Simulation summary

Crystal & Symmetry & Case & experiment & Theory & Volume [Å³ per atom] \\
\hline
triclinic Ti₇Nb₈FeC₁₆ & #2 & no spin & - & DFT-r2SCAN & 10.6 \\
tetragonal TaW₇ & #123 & - & - & BEEF-vdW & 16.4 \\
orthorhombic CaLa₃Te₄ & #65 & - & - & DFT (LDA) & 31.4 \\
tetragonal K₂C₂ & #142 & - & volume = 26.00 Å³/atom (diffraction) & r²SCAN+rVV10 & 25.8 \\
orthorhombic HfPtSi & #62 & - & volume = 15.91 Å³/atom (diffraction) & DFT-PBEsol & 15.8 \\
monoclinic HoCrO₄Br & #12 & - & - & r²SCAN+rVV10 & 16.0 \\
monoclinic BaCa(CO₃)₂ & #11 & - & volume = 13.32 Å³/atom (diffraction) & DFT-r2SCAN & 13.3 \\
orthorhombic CsYHgSe₃ & #63 & - & volume = 30.65 Å³/atom (153 K, diffraction) & HSE06+D3 & 29.6 \\
CsCl-type GdAu & - & - & volume = 23.19 Å³/atom (diffraction) & DFT-r2SCAN & 23.7 \\
monoclinic Mg₈Zr₁₆N₂₃Se & #6 & no spin & - & DFT-r2SCAN & 11.9 \\
antiperovskite Sc₃InB & #221 & - & volume = 18.96 Å³/atom (diffraction) & DFT-r2SCAN & 20.5 \\
cubic Mn₃Co₄Ga & #229 & - & - & DFT-r2SCAN & 11.4 \\
orthorhombic Te₂SO₇ & #31 & - & volume = 14.33 Å³/atom (diffraction) & HSE06+D3 & 14.1 \\
monoclinic Li₂NiO₃ & #12 & - & - & r²SCAN+U+rVV10 & 7.8 \\
orthorhombic ZrCuSn & #62 & - & - & r²SCAN+rVV10 & 18.4 \\
cubic YIrSi & #198 & - & - & DFT-r2SCAN & 20.0 \\
cubic LiTb₁₆P₁₅ & #229 & - & - & DFT-r2SCAN & 23.2 \\
V18Ga6C12O & P-62m & no spin & - & DFT-r2SCAN & 10.8 \\
SrCu3Si2 & P6/mmm & - & - & DFT-r2SCAN & 16.0 \\
monoclinic CaAu₆ & #15 & - & - & DFT-r2SCAN & 19.5 \\
LuCu2Si2 & I4/mmm & - & - & DFT-r2SCAN & 15.0 \\
orthorhombic Ba₂₄Sr₁₁LuO₃₆ & #47 & - & - & r²SCAN0 & 19.4 \\
CuMoO₄-III & - & - & volume = 11.13 Å³/atom (diffraction) & r²SCAN+U & 11.2 \\
hexagonal V₃WAl₂C₂ & #194 & - & - & DFT-r2SCAN & 12.2 \\
orthorhombic Mg₅Zn₆ & #65 & - & - & DFT-r2SCAN & 17.4 \\
1T-CoTe₂ & - & - & CoTe2 (Pnnm): volume = 21.60 Å³/atom (diffraction) & r²SCAN+rVV10 & 22.5 \\
orthorhombic Ca₃PbSe₄ & #47 & - & - & DFT-r2SCAN & 27.1 \\
cubic Sc₃₁ZrAg₃₂ & #229 & - & - & DFT-r2SCAN & 19.9 \\
orthorhombic SiSe & #36 & - & - & rev-vdW-DF2 & 24.3 \\
tetragonal YZrSn & #129 & - & - & DFT-r2SCAN & 26.3 \\
cubic Ne₆₃Ag & #225 & - & - & rev-vdW-DF2 & 23.2 \\
monoclinic CrZrNbTe₄ & #8 & - & - & DFT-r2SCAN & 27.1 \\